Calculated properties

Cu<sub>2</sub>HgSiO<sub>4</sub> (space group I-42m) by r2SCAN+rVV10 → largest atomic moment 0.17 μB, magnetisation 0.05 T, size of the spin polarisation at Fermi level 87 %, lead of parallel spins over the best other order 4 meV per magnetic atom
V<sub>3</sub>Mn<sub>5</sub>Si<sub>16</sub> (space group C2/m) by r2SCAN (remark: the magnetic order is undecided) → largest atomic moment 1.31 μB, magnetisation 0.08 T, size of the spin polarisation at Fermi level 78 %, lead of parallel spins over the best other order 1 meV per magnetic atom
Li<sub>3</sub>Cu<sub>4</sub>O<sub>8</sub> (space group P-1) by r2SCAN (remark: the magnetic order is undecided) → largest atomic moment 0.23 μB, magnetisation 0.08 T, size of the spin polarisation at Fermi level 100 %, lead of parallel spins over the best other order 2 meV per magnetic atom
Rb3YIrO6 (space group R-3c) by r2SCAN → largest atomic moment 1.14 μB, magnetisation 0.00 T, lead of parallel spins over the best other order -13 meV per magnetic atom
MnHfO<sub>3</sub> (space group R3c) by r2SCANh → largest atomic moment 4.15 μB, magnetisation 0.00 T, lead of parallel spins over the best other order -30 meV per magnetic atom
Er<sub>6</sub>Cu<sub>6</sub>BeSi<sub>5</sub> (space group P31m) by r2SCAN (remark: 4f moments left out; the magnetic order is undecided) → largest atomic moment 0.06 μB, magnetisation 0.03 T, size of the spin polarisation at Fermi level 0.00 %
Ta2VO6 (space group P42/mnm) by r2SCANh → largest atomic moment 2.15 μB, magnetisation 0.00 T, lead of parallel spins over the best other order -9 meV per magnetic atom
ScNi<sub>2</sub>Pt<sub>9</sub>CuZn<sub>3</sub> (space group Pmmm) by r2SCAN (remark: the magnetic order is undecided) → largest atomic moment 1.03 μB, magnetisation 0.00 T, size of the spin polarisation at Fermi level 0.00 %, lead of parallel spins over the best other order -2 meV per magnetic atom
Co3Ni2Al3 (space group P4/mmm) by r2SCAN (remark: the magnetic order is undecided) → largest atomic moment 2.18 μB, magnetisation 0.67 T, size of the spin polarisation at Fermi level 48 %, lead of parallel spins over the best other order 1 meV per magnetic atom
VO (space group Fm-3m) by r2SCAN → largest atomic moment 2.12 μB, magnetisation 0.00 T, lead of parallel spins over the best other order -405.1 meV per magnetic atom
LiOsO<sub>4</sub> (space group Cmmm) by r2SCAN → largest atomic moment 0.36 μB, magnetisation 0.00 T, lead of parallel spins over the best other order -59 meV per magnetic atom
Ba<sub>4</sub>Ir<sub>2</sub>O<sub>9</sub> (space group P-3m1) by r2SCAN (remark: the magnetic order is undecided) → largest atomic moment 0.80 μB, magnetisation 0.20 T, size of the spin polarisation at Fermi level 100 %, lead of parallel spins over the best other order 2 meV per magnetic atom
Mn<sub>3</sub>O (space group P4/nmm) by r2SCAN (remark: the magnetic order is undecided) → largest atomic moment 4.03 μB, magnetisation 1.05 T, size of the spin polarisation at Fermi level 73 %, lead of parallel spins over the best other order -186 meV per magnetic atom
LuNi<sub>3</sub> (space group P-4m2) by r2SCAN → largest atomic moment 0.60 μB, magnetisation 0.15 T, size of the spin polarisation at Fermi level 51 %, lead of parallel spins over the best other order 11 meV per magnetic atom
Hf<sub>3</sub>AuGa (space group Pmn2<sub>1</sub>) by r2SCAN → largest atomic moment 0.04 μB, magnetisation 0.02 T, size of the spin polarisation at Fermi level 5 %
VPt<sub>3</sub> (space group P6<sub>3</sub>/mmc) by r2SCAN → largest atomic moment 1.34 μB, magnetisation 0.00 T, size of the spin polarisation at Fermi level 0.00 %, lead of parallel spins over the best other order -8 meV per magnetic atom; vs experimental value: VPt3 (Pm-3m): saturation moment per atom 0.025 μB (4.2 K, high-field magnetization to 150 kOe); VPt3 (phase not stated): ordered moment 1 μB (for V, 1.7 K, atomically ordered)